Computed values

At the the Bethe-Salpeter equation (on r2SCAN's bands) level, Ba2Sr2As2Te (space group R-3m) shows a S<sub>1</sub> exciton binding energy (BSE) of 0.210 eV, an energy offset ΔE of the lowest optically bright exciton from the lowest singlet state of 22 meV, an offset above S<sub>1</sub> of the lowest singlet exciton that is not optically dark of 22 meV, a total oscillator strength per unit volume of the lowest-energy bright exciton of 0.42 per nm³, an oscillator strength f of the lowest-energy bright exciton, maximized over light polarization of 0.6 per nm³ and an exciton singlet–triplet splitting of 19.4 meV.
At the DFT (r2SCAN) level, Ti<sub>3</sub>Fe<sub>3</sub>C (space group P4/mmm, no. 123) shows a highest magnetic moment on any atom of 2.00 Bohr magnetons, a saturation magnetization of 0.41 T and a magnitude of the spin polarisation of the Fermi-level density of states of 26 %.
At the r2SCAN+rVV10 level, KCaInSb<sub>2</sub> (space group I-4m2, no. 119) shows a magnetic moment of 0.00 μB per atom.
According to derived from G0W0@HSE06, TaOCl2 (space group C2/m) has a band gap increase from HSE06 to G0W0 of 0.87 eV.
At the r2SCAN+U level, Rb<sub>2</sub>VO<sub>3</sub> (space group Cmcm, no. 63) (remark: the magnetic order is undecided) shows a magnetic moment of 0.17 μB per atom.
At the r2SCAN+U level, VReBr<sub>2</sub>Cl<sub>4</sub> (space group C2/m, no. 12) shows a computed direct gap E<sub>g</sub>^dir of 1.03 eV.
According to DFT (r2SCAN), BaAc2Th2O8 (space group R-3m) has an atomic volume of 17.1 Å³ per atom.
At the r2SCAN+rVV10 level, pyrite-type nickel disulphide shows an atomic volume of 15.2 Å³ per atom. When it is measured, the volume is 15.32 Å³/atom (295 K, diffraction).
At the DFT (r2SCAN) level, bct elemental silicon (space group I4/mmm, no. 139) shows a ρ of 2.19 g/cm3 and an energy relative to competing phases of 117 meV/atom. When Si (Fd-3m) is measured, the density is 2.33 g/cm³ (bulk).
According to DFT (r2SCAN), LaO(O<sub>2</sub>) (space group Cmcm, no. 63) has a computed direct gap E<sub>g</sub>^dir of 0.68 eV.
At the DFT (r2SCAN) level, LiNbO3-type magnesium metagermanate shows a compression modulus of 205 GPa. In experiments on it, the bulk modulus is 213 GPa (powder, X-ray diffraction in a diamond-anvil cell to 10 GPa).
According to DFT (PBE), Ba<sub>3</sub>SeCl<sub>4</sub> (space group I4/mcm, no. 140) has a computed energy gap of 3.10 eV.